formula  space group  system  functional  remark  volume [Å³ per atom]  measured
YNbO4  P-4m2  -  SevenNet-l3i5 (machine-learned potential)  -  11.8  YNbO4 (C2/c): volume 12.36 Å³/atom (diffraction)
In2B4N5P  P3m1  -  r2SCAN+rVV10  -  11.2  -
InPGe  P6_3/mmc  -  PET-OMat-S (machine-learned potential)  doubtful: it relaxed to a cell whose proportions differ from the given one's by over 8%  23.0  -
Au2PdInSn4  Pmn21  at 0.5 GPa  r2SCAN meta-GGA  -  23.6  -
Sr2RuSnO6  I4/m  uniaxial [001] strain of -0.8%  GGA-PBEsol  -  12.6  -
La2ScInO6  P2_1/c  -  r2SCAN meta-GGA  -  13.7  -
AuCuGa2O4  P-6m2  at 9 GPa  GGA-PBEsol  -  10.9  -
V2WNb2C5  R-3m  -  PET-OMAD-S (machine-learned potential)  -  10.0  -
SnSi4Ge11  Pm  biaxially strained by -1% in the (010) plane  GGA-PBE  -  23.4  -
Sn2S3Se  Imm2  +1.2% uniaxial strain along [100]  GGA-PBEsol  -  24.0  -
Ba2Fe4P3Br3  Amm2  uniaxial [100] strain of -3%  GGA-PBEsol  -  21.9  -
Ba2CoZnS4  P4/mmm  -  PET-OMat-S (machine-learned potential)  -  28.3  -